Computed values

[rVV10] C2H7ClN4O4Te (space group P-1, no. 2): ΔHf = -0.18 eV atom⁻¹
[SevenNet-l3i5 (machine-learned potential)] Sn3SbO4F3 (space group R3, no. 146): ΔHf = -1.69 eV atom⁻¹
[HSE06] BeZnSi2As4 (space group C2): ΔHf = -0.29 eV atom⁻¹
[EAM (force field)] fluorite-type PtAl2 (space group Fm-3m, no. 225), -1% uniaxial strain parallel to [111]: strain-induced change in total energy = -0.314 meV per atom, uniaxial tensile stress (negative in compression) = 0.551 GPa
[PET-OMat-S (machine-learned potential)] TiFeNi2 (space group I4/mmm, no. 139): C44 = 102.4 GPa, Voigt-Reuss-Hill Poisson ratio ν_VRH = 0.306, speed of sound (longitudinal, polycrystalline) = 5.753 km/s, polycrystalline transverse sound velocity = 3.044 km/s, elastic Debye temperature θD = 441.8 K
[optB88-vdW] Mg4ZnGa (space group P4/mmm, no. 123), +3% uniaxial strain parallel to [100]: D(E) averaged from about 0.2 eV below to about 0.2 eV above EF = 0.365 states/eV per atom
[r2SCAN+rVV10] VPt3 (space group P6_3/mmc, no. 194), antiferromagnetic order between adjacent (0001) planes: total magnetic moment per atom = 0.00 Bohr magnetons per atom; vs lab value: VPt3 (Pm-3m): saturation moment per atom 0.025 μB (4.2 K, high-field magnetization to 150 kOe)
[TM] Ti5S4Se6 (space group Cm, no. 8), Cm configuration, 50% heteroatomic pairs: D(E) averaged from about 0.4 eV below to about 0.4 eV above EF = 0.298 states/eV per atom